First-principles data

r2SCAN+D3(BJ)-ATM gives monoclinic Pt3Si (-2% (100) biaxial strain) a V/N of 14.5 Å3/atom. LDA gives urea (CH4N2O) a V/N of 8.1 Å3/atom. As measured, it has a volume of 9.44 Å³/atom (diffraction). GFN1-xTB (tight binding) predicts that Cu4I3Cl (P-43m) (-1.5% biaxial strain in the (001) plane) has a V/N of 27.1 Å3/atom. MACE-MPA-0 (machine-learned potential) gives Co4PtPd4 (I4/mmm) a V/N of 13.6 Å3/atom. PBEsol gives MgCu2SiS4 (Pmn21) (+0.5% (001) biaxial strain) a V/N of 18.4 Å3/atom. In the lab, unstrained MgCu2SiS4 (Pmn21) shows a volume of 18.83 Å³/atom (293 K, diffraction). HSE06 gives ordered Hg0.4Zn0.6S (R3m) (uniaxial strain ∥ [1-100]: -1%) a V/N of 22.2 Å3/atom. r2SCAN gives CrB-type YCo a V/N of 20.1 Å3/atom. SevenNet-l3i5 (machine-learned potential) predicts that RuNiAu5Al (Pmm2) has a V/N of 16.3 Å3/atom.